RbLiCrO4 (P31c): theory against experiment

Lattice constant a
- calculated, HSE06: 5.422 Å
- calculated, r2SCAN: 5.362 Å
- expt.: 5.402 Å (single crystal, 293 K, single-crystal X-ray diffraction)

Lattice constant c
- calculated, r2SCAN: 9.182 Å
- calculated, HSE06: 9.204 Å
- expt.: 9.175 Å (single crystal, 293 K, single-crystal X-ray diffraction)